Computed values

PBE+D3(BJ) predicts that HfZrGe2O8 (space group Pmm2) has an a-axis length of 3.359 Å, a cell parameter along the b axis of 3.524 Å, a unit cell dimension c of 10.84 Å, a ρ_calc of 7.030 g/cm^3 and a mean nearest-neighbor separation of 1.949 Å.

PBEsol gives Ba3Fe2O5Te (space group P4/mmm) an a-axis length of 3.981 Å, a unit cell dimension c of 12.16 Å, a ρ_calc of 6.304 g/cm^3 and a mean nearest-neighbor separation of 2.313 Å.

PBEsol gives ordered Ge0.4375Si0.5625 (space group Pm) an a-axis length of 7.836 Å, a cell parameter along the b axis of 3.923 Å, a unit cell dimension c of 11.74 Å, a ρ_calc of 3.713 g/cm^3, a mean nearest-neighbor separation of 2.377 Å and a lattice angle β of the conventional cell of 109.5 deg.

PBE gives In5AlN6 (space group P3m1) an a-axis length of 3.504 Å, a unit cell dimension c of 17.11 Å, a ρ_calc of 6.254 g/cm^3 and a mean nearest-neighbor separation of 2.107 Å.

r2SCAN predicts that SnSi2 (space group I-4m2) (-0.8% biaxial strain in the (110) plane) has an a-axis length of 4.104 Å, a unit cell dimension c of 17.37 Å, a ρ_calc of 3.970 g/cm^3, a mean nearest-neighbor separation of 2.486 Å, a min. Sn–1NN distance of 2.560 Å and a longest Sn–neighbour distance in the first coordination sphere of 2.569 Å.

PBEsol predicts that Si2CGe (space group P-4m2) has an a-axis length of 3.485 Å, a unit cell dimension c of 9.952 Å, a ρ_calc of 3.868 g/cm^3 and a mean nearest-neighbor separation of 2.108 Å.

PBEsol gives Na2Mn3VO8 (space group R-3m) (at 4 GPa) an a-axis length of 5.881 Å, a unit cell dimension c of 14.57 Å, a ρ_calc of 4.450 g/cm^3, a mean nearest-neighbor separation of 1.955 Å, a min. V–1NN distance of 1.957 Å and a longest V–neighbour distance in the first coordination sphere of 1.957 Å.

PBEsol predicts that MoAg (space group Cmmm) has an a-axis length of 3.346 Å, a cell parameter along the b axis of 4.062 Å, a unit cell dimension c of 4.639 Å, a ρ_calc of 10.74 g/cm^3, a mean nearest-neighbor separation of 2.631 Å and a min. Mo–1NN distance of 2.631 Å.

PBE+D3(BJ) gives ZrTi2SnS8 (space group C2/m) (+3% uniaxial strain along [100]) an a-axis length of 24.01 Å, a cell parameter along the b axis of 3.513 Å, a unit cell dimension c of 6.095 Å, a ρ_calc of 3.760 g/cm^3, a mean nearest-neighbor separation of 2.490 Å and a min. Zr–1NN distance of 2.533 Å.

PBE gives Pb2ZrTiO6 (space group P4/mmm) an a-axis length of 5.749 Å, a unit cell dimension c of 4.107 Å, a ρ_calc of 7.945 g/cm^3, a mean nearest-neighbor separation of 2.174 Å, a min. Ti–1NN distance of 1.966 Å and a longest Ti–neighbour distance in the first coordination sphere of 2.054 Å.

LDA gives PdAl2Si2 (space group P-3m1) an a-axis length of 3.650 Å, a unit cell dimension c of 7.199 Å, a ρ_calc of 4.330 g/cm^3 and a mean nearest-neighbor separation of 2.457 Å.

PBE predicts that MgMnSe2 (space group Cm) has an a-axis length of 15.49 Å, a cell parameter along the b axis of 4.234 Å, a unit cell dimension c of 9.980 Å, a ρ_calc of 3.735 g/cm^3, a mean nearest-neighbor separation of 2.562 Å and a lattice angle β of the conventional cell of 104.9 deg.

PBEsol predicts that wurtzite CdSe (space group P63mc) has an a-axis length of 4.296 Å, a unit cell dimension c of 7.012 Å, a ρ_calc of 5.672 g/cm^3, a mean nearest-neighbor separation of 2.629 Å, a min. Cd–1NN distance of 2.629 Å and a longest Cd–neighbour distance in the first coordination sphere of 2.634 Å. As measured, it has a = 6.05 Å and a density of 5.6738 g/cm³ (cadmoselite, X-ray density).

PBE gives AlGa5P3As3 (space group P3m1) (at 4.5 GPa) an a-axis length of 3.903 Å, a unit cell dimension c of 19.13 Å, a ρ_calc of 4.560 g/cm^3, a mean nearest-neighbor separation of 2.373 Å and an average nearest-neighbor distance at the 4-coordinate Al site of 2.385 Å.

PBEsol predicts that ErGa3 (space group Pm-3m) (at 15 GPa) has an a-axis length of 3.965 Å, a ρ_calc of 10.03 g/cm^3, a mean nearest-neighbor separation of 2.803 Å, a min. Ga–1NN distance of 2.803 Å, a longest Ga–neighbour distance in the first coordination sphere of 2.803 Å and a volumetric strain of -13.67 %. Experiment gives ErGa3 (Pm-3m) at ambient pressure a = 4.211 Å (diffraction).

PBEsol predicts that Ag3Cu5O4 (space group Cm) (-1.5% biaxial strain in the (001) plane) has an a-axis length of 6.185 Å, a cell parameter along the b axis of 5.886 Å, a unit cell dimension c of 9.412 Å, a ρ_calc of 6.965 g/cm^3, a mean nearest-neighbor separation of 1.886 Å and a min. Ag–1NN distance of 2.078 Å.

PBE gives Dy8Fe5C12 (space group C2/m) an a-axis length of 27.68 Å, a cell parameter along the b axis of 3.566 Å, a unit cell dimension c of 7.204 Å and a lattice angle β of the conventional cell of 91.40 deg.

rev-vdW-DF2 predicts that W2Mo2Se3Te5 (space group P3m1) has an a-axis length of 3.444 Å, a unit cell dimension c of 27.42 Å, a ρ_calc of 8.455 g/cm^3, a mean nearest-neighbor separation of 2.658 Å, a min. Mo–1NN distance of 2.562 Å and a longest Mo–neighbour distance in the first coordination sphere of 2.725 Å.

PBEsol gives ZnB4Ge (space group Pmmm) (at 6 GPa) an a-axis length of 3.020 Å, a cell parameter along the b axis of 3.457 Å, a unit cell dimension c of 5.238 Å, a ρ_calc of 5.503 g/cm^3, a mean nearest-neighbor separation of 1.973 Å and a min. Zn–1NN distance of 2.449 Å.

PBE+U gives Sr6VMn3O14 (space group Amm2) an a-axis length of 5.525 Å, a cell parameter along the b axis of 5.525 Å and a unit cell dimension c of 20.20 Å.

PBEsol gives ordered Hf0.4Ti0.6N (space group C2/m) (-1.6% biaxial strain in the (001) plane) an a-axis length of 9.991 Å, a cell parameter along the b axis of 3.023 Å, a unit cell dimension c of 7.567 Å, a ρ_calc of 9.496 g/cm^3, a mean nearest-neighbor separation of 2.114 Å and a min. Ti–1NN distance of 2.086 Å.

PBEsol predicts that ordered Cd0.8Zn0.2O (space group R-3m) (-0.8% biaxial strain in the (0001) plane) has an a-axis length of 3.233 Å, a unit cell dimension c of 40.61 Å, a ρ_calc of 8.062 g/cm^3, a mean nearest-neighbor separation of 2.289 Å, a min. Zn–1NN distance of 2.185 Å and a longest Zn–neighbour distance in the first coordination sphere of 2.185 Å.

PBEsol predicts that Hf2WTi2C5 (space group R3m) (+0.75% uniaxial strain along [1-100]) has an a-axis length of 3.148 Å, a unit cell dimension c of 38.30 Å, a ρ_calc of 10.60 g/cm^3, a mean nearest-neighbor separation of 2.196 Å, a min. W–1NN distance of 2.178 Å and a longest W–neighbour distance in the first coordination sphere of 2.196 Å.

PBEsol gives LiInHf2O6 (space group Pmm2) an a-axis length of 3.545 Å, a cell parameter along the b axis of 7.933 Å, a unit cell dimension c of 4.967 Å, a ρ_calc of 6.831 g/cm^3, a mean nearest-neighbor separation of 2.002 Å and a min. O–1NN distance of 1.941 Å.